YP5 (yttrium pentaphosphide) (P21/m, monoclinic), +2% [100] uniaxial strain by M06-2X => theoretical direct gap E_g,dir 3.450 eV
MnCoPd2Fe8 (I4mm) by MACE-MPA-0 (machine-learned potential) => cell volume per atom 12.7 Å³ per atom
tau-MnAl (P4/mmm) by MACE-MPA-0 (machine-learned potential) (remark: doubtful: it relaxed to a cell whose proportions differ from the given one's by over 8%) => formation energy -0.30 eV atom⁻¹ [measured: MnAl (phase not stated): formation enthalpy = -43.4 kJ/mol]
C15 ZrZn2 (Fd-3m) by DFT-LDA (remark: doubtful: it includes the strain energy of another functional's geometry) => formation energy -0.31 eV atom⁻¹ [measured: formation enthalpy = -148 kJ/mol (298 K)]
intermetallic Au3Ag7 (C2/m, monoclinic) by PET-OMAD-S (machine-learned potential) => cell volume per atom 16.7 Å³ per atom
S6 Se2 Sn3 Ta1 (Pm, monoclinic) by r2SCAN+rVV10 (remark: doubtful: it includes the strain energy of another functional's geometry) => formation energy -0.67 eV atom⁻¹
Ag1 O8 P3 (C2/m, monoclinic) by r2SCAN meta-GGA => strong optical absorption onset E_onset at 10 μm⁻¹ 6.720 eV, 589 nm reflectivity 6.736 %, refractive index n (λ = 589 nm) 1.701, optical extinction coefficient at a wavelength of 589 nm 0.000, refractive index n (λ = 193 nm) 1.962, optical extinction coefficient at a wavelength of 193 nm 0.076
intermetallic SrPdNiGa5 (Imm2, orthorhombic) by GGA-PBEsol => cell volume per atom 17.8 Å³ per atom
HfMo6P4 (hafnium molybdenum phosphide) (P-6m2, hexagonal), pressure: 3 GPa by r2SCAN meta-GGA => cell volume per atom 14.6 Å³ per atom
PbSe2 (lead diselenide) (Pbcn, orthorhombic) by HSE06 hybrid DFT (remark: doubtful) => optical extinction coefficient at a wavelength of 589 nm 0.916
Al4 As1 Ga1 P4 (R3m, rhombohedral) by DFT-LDA => cell volume per atom 20.4 Å³ per atom
intermetallic Cu3Bi (P63/mmc, hexagonal), lattice parameters set to Cu3Sn values by r2SCAN meta-GGA => average nearest-neighbor distance 2.536 Å, average distance from the Bi site to its 12 nearest neighbors 2.770 Å
Ni3Pt5Si4 (nickel platinum silicide) (I-42m, tetragonal), I-42m-type order, 58% pairs of dissimilar atoms by LAK => electronic density of states near the Fermi level (within about 0.4 eV) 0.405 states/eV per atom
Ca3Au2Zn2Sb4 (P-3m1), +2.4% biaxial strain in the (0001) plane by GGA-PBEsol => cell volume per atom 25.4 Å³ per atom
CaCoPtSi2 (calcium cobalt platinum silicide) (I-4m2, tetragonal) by GGA-PBEsol => electronic density of states near the Fermi level (within about 0.2 eV) 0.533 states/eV per atom, spin polarization around the Fermi energy 15.09 %, polycrystalline shear modulus in the Voigt-Reuss-Hill approximation 63.26 GPa, isotropic Young's modulus in the Voigt–Reuss–Hill (VRH) scheme 161.4 GPa, elastic constant C11 181.2 GPa, elastic constant C12 50.59 GPa
CuSnSb (I4mm) by r2SCAN+SOC (remark: doubtful: it includes the strain energy of another functional's geometry) => formation energy 0.25 eV atom⁻¹
B2 magnesium monoxide, pressure: 16 GPa by TPSS => cell volume per atom 8.4 Å³ per atom [measured: MgO (Fm-3m) at ambient pressure: volume = 9.35 Å³/atom (300 K, diffraction)]
Cr5 Se2 Te6 (C2/m, monoclinic) by GGA-PBEsol => formation energy -0.22 eV atom⁻¹
intermetallic Ti2Ru7 (Fmmm, orthorhombic), +1.5% [001] uniaxial strain by optB88-vdW => theoretical band-gap energy 0.00 eV
Nb5Se4 (niobium selenide) (I4/m, tetragonal), uniaxial strain ∥ [100]: +1.5%, transverse dimensions constant by GFN1-xTB (tight binding) => electronic density of states near the Fermi level (within about 0.2 eV) 1.549 states/eV per atom
intermetallic MnCu4In3 (P3m1, trigonal) by r2SCAN meta-GGA => formation energy 0.21 eV atom⁻¹
GaAlNBi (Pmn21), +1.2% biaxial strain in the (010) plane by rev-vdW-DF2 => electronic density of states near the Fermi level (within about 0.2 eV) 0.311 states/eV per atom, strain energy 2.331 meV atom⁻¹, mean in-plane stress σ_∥ (positive = tensile) 1.683 GPa
intermetallic NbMoAl6 (P4/mmm, tetragonal), uniaxial strain ∥ [001]: -4.5%, transverse dimensions constant by HSE06 hybrid DFT => electronic density of states near the Fermi level (within about 0.2 eV) 0.301 states/eV per atom, strain energy 31.16 meV atom⁻¹, stress along the uniaxial loading direction (positive for tension) -14.74 GPa
Hf4CrN4 (hafnium chromium nitride) (I4/m, tetragonal) by GGA-PBEsol => formation energy -1.58 eV atom⁻¹